DFT results

Al2BP3 (P3m1) was studied in PET-OMat-S (machine-learned potential), where its directionally averaged lattice thermal conductivity κ_L at 300 K equals 29.28 W/(m K), its basal-plane (⊥ c) lattice thermal conductivity at T = 300 K equals 28.28 W/(m K), its κ_L,c(300 K) equals 31.29 W/(m K) and its isotropic average of the lattice thermal conductivity tensor at 300 K in the absence of isotopic disorder equals 29.38 W/(m K). tetragonal La2Bi (I4/mmm) was studied in DFT-HSE06, where its DOS near E_F (about ±0.2 eV) equals 1.089 states/eV per atom. monoclinic CsK2TlCl4 (P2/m) (ε_biax = +0.8% in the (001) plane) was studied in DFT (LDA), where its calculated minimum direct band gap equals 3.870 eV. Within DFT-PBEsol, orthorhombic BaSr2S3 (Immm) is found to have a reciprocal of the direction-averaged inverse hole effective mass of 0.521 m_0, a G_Hill of 30.77 GPa, an isotropic Young's modulus in the Voigt–Reuss–Hill (VRH) scheme of 76.72 GPa, a Hill-averaged Poisson ratio of 0.247 and a longitudinal wave speed c_L in a polycrystal of 4.788 km/s. orthorhombic HfTi2N2 (Immm) was studied in DFT-r2SCAN, where its electron-phonon coupling parameter equals 0.374 and its average distance an electron travels between collisions at 300 K equals 6.839 nm. Within DFT-PBEsol, monoclinic ordered AgInSe1.5S0.5 (Pm) (-1% strain applied along the [010] axis) (remark: without LO-TO splitting) is found to have an ω_max(Γ) of 333 cm^-1. tetragonal SrAg2Ga2 (I4/mmm) was studied in DFT-PBEsol, where its cell volume per atom equals 21.2 Å^3/atom. Mg4BiAsN6 (Cm) was studied in LAK, where its average electron effective mass equals 0.32 m_0. Within MACE-MPA-0 (machine-learned potential), orthorhombic IrWO5 (Amm2) is found to have a cell volume per atom of 13.7 Å^3/atom. Li3Lu3Zn2Ag (P-62m) was studied in vdW-DF-cx, where its DOS near E_F (about ±0.4 eV) equals 0.840 states/eV per atom. Within PET-OMat-S (machine-learned potential), CrHfAs2 (P-3m1) (+1% biaxial strain in the (0001) plane) is found to have a cell volume per atom of 18.7 Å^3/atom. tetragonal FrBa2F5 (I4/mmm) was studied in DFT-PBEsol, where its average electron effective mass equals 0.44 m_0. Within DFT-HSE06, tetragonal TaAg2Ga3 (P4mm) is found to have an enthalpy of formation of 0.05 eV atom⁻¹. cubic KAg3ZrSe4 (P-43m) was studied in HISS, where its lowest ω_opt(Γ) (< 0 if imaginary) equals 39.42 cm^-1. triclinic AlGaNP (P1) (+0.75% strain applied along the [100] axis) was studied in DFT-r2SCAN, where its cell volume per atom equals 15.3 Å^3/atom. Within PET-OMat-S (machine-learned potential), orthorhombic Ga5AlSb6 (C222) is found to have a Debye temperature from elastic constants of 258.9 K. Within DFT-r2SCAN, orthorhombic Ti2GaGe3 (Amm2) is found to have a calculated band gap of 0.00 eV. tetragonal Cs2K2OBr2 (I4/mmm) was studied in DFT-r2SCAN, where its lowest ω_opt(Γ) (< 0 if imaginary) equals 33.35 cm^-1. cubic MnCoNiMg (F-43m) was studied in WC, where its enthalpy of formation equals 0.03 eV atom⁻¹. Within DFT-r2SCAN, cubic Ni3Ag (Pm-3m) is found to have a ρ_calc of 9.716 g cm⁻³, an avg. NN distance r_NN of 2.579 Å, a lattice constant a of 3.647 Å and an Ag-site bond length averaged over the 12 nearest neighbours of 2.579 Å. Ga4BAs5 (I-4m2) (-2% uniaxial strain along [100]) was studied in PBEsol+D3, where its calculated band gap equals 0.45 eV. Experiment gives Cu2CdSnSe4 (I-42m) a volume of 24.26 Å³/atom (diffraction). stannite Cu2CdSnSe4 (I-42m) was studied in SOGGA, where its cell volume per atom equals 23.8 Å^3/atom. In experiments on unstrained ZnS (F-43m), the highest zone-centre phonon is 277 cm⁻¹ (Raman scattering at room temperature). wurtzite ZnS (P6_3mc) (sheared by +6.75% between the [0001] and [11-20] axes) was studied in DFT-PBEsol (remark: without LO-TO splitting), where its ω_max(Γ) equals 336 cm^-1. Within HSE06+D3, triclinic IBr3 (P-1) (at 3 gigapascals) is found to have a longest Br bond length in the first coordination shell of 3.254 Å and a volume strain ε_V of -21.79 %. Within PBEsol+DMFT, tetragonal MoIr4Al5 (P4/mmm) is found to have a largest lasting magnetic moment of any d shell in the paramagnetic regime of 0.466 Bohr magnetons, an instantaneous d-shell moment (maximum over sites) of 1.800 Bohr magnetons and a ratio of the quasiparticle effective mass to the band mass of 1.298. Within MS1, CdAg (I41/amd) (remark: doubtful) is found to have a mean Fermi speed of 13.15 10⁵ m/s. Within DFT-HSE06, ScSbV2O8 (P2) is found to have a calculated minimum direct band gap of 3.629 eV. monoclinic ordered La3N2Se0.5S0.5 (C2/m) was studied in HISS, where its calculated band gap equals 0.00 eV. Within DFT (LDA), rhombohedral MoPd4 (R-3m) (biaxially strained by +1.5% in the (0001) plane, cell otherwise fixed) is found to have a DOS near E_F (about ±0.2 eV) of 1.365 states/eV per atom. rhombohedral Pb3Sn2SeTe4 (R-3m) was studied in MACE-MPA-0 (machine-learned potential), where its lowest ω_opt(Γ) (< 0 if imaginary) equals 26.13 cm^-1. Within rVV10, trigonal Mg2H2O3 (P-3m1) (-3% strain along the [11-20] axis, no transverse cell relaxation) (remark: without LO-TO splitting) is found to have an ω_max(Γ) of 3749 cm^-1. LiYSe2 (R3m) was studied in SG4, where its reciprocal of the direction-averaged inverse hole effective mass equals 0.429 m_0.